According to r2SCAN, antifluorite Na2S (Fm-3m) has an average volume per atom of 22.9 A^3/atom. In the lab, it shows a volume of 23.39 Å³/atom (diffraction).
At the mBJ level, zinc blende GaAs (#216) (single point on the r2SCAN geometry) shows a theoretical minimum vertical gap between the valence and conduction bands of 1.56 eV. Measurements on it find a band gap of 1.42 eV (300 K, bulk).
According to rev-vdW-DF2, orthorhombic AlSmO3 (#62) has a bulk modulus B of 189 GPa. Experimentally, it has a bulk modulus of 198 GPa (orthorhombic perovskite, Brillouin scattering).
At the B3LYP level, RuO2 (Pa-3) shows a spin moment of ruthenium of 1.04 μB.
At the PBEsol level, tetragonal YB4 (#127) shows a unit-cell parameter c of 3.991 Å. When YB4 (P4/mbm) is measured, a = 7.111, c = 4.017 Å.
At the HSE06 level, tetragonal CsAuBr3 perovskite (I4/mmm) (on the r2SCAN+rVV10 structure) shows a theoretical E_g of 0.73 eV. Experimentally, CsAuBr3 (I4/mmm) has an optical gap of 1.6 eV (distorted perovskite, optical reflectivity).
According to PET-OMat (a learned potential that was trained on PBE), at its own relaxed structure and not DFT's, SmRh2 (Fd-3m) has an average volume per atom of 18.4 A^3/atom. Experimentally, it has a volume of 17.61 Å³/atom (diffraction).
At the r²SCANh level, rhombohedral BiAgP2Se6 (#148) (cell and ions relaxed in r2SCAN+rVV10) shows a theoretical minimum vertical gap between the valence and conduction bands of 2.16 eV. As measured, BiAgP2Se6 (R-3) has a smallest direct gap of 1.67 eV (at 20 K, by thermoreflectance, on a thin flake).
At the an optimally tuned hybrid with spin-orbit coupling level, CaFe2O4-type In2SrO4 (single point on the r2SCAN geometry) shows a theoretical minimum vertical gap between the valence and conduction bands of 4.12 eV. Experiment gives In2SrO4 (Pnma) a band gap of 3.6 eV (tunnel structure).
According to HSE06+D3, BaEr2CuO5 (Pnma) (remark: in its own antiferromagnetic order; 4f moments left out) has a total magnetic moment per atom of 0.00 μB/atom.
According to optB88-vdW, ZrB12 (Fm-3m) has a lattice parameter a of 7.408 Å. Experiment gives it a = 7.408 Å.
According to MS2, tetragonal Th3Si2 (#127) has a total magnetic moment per atom of 0.00 μB/atom.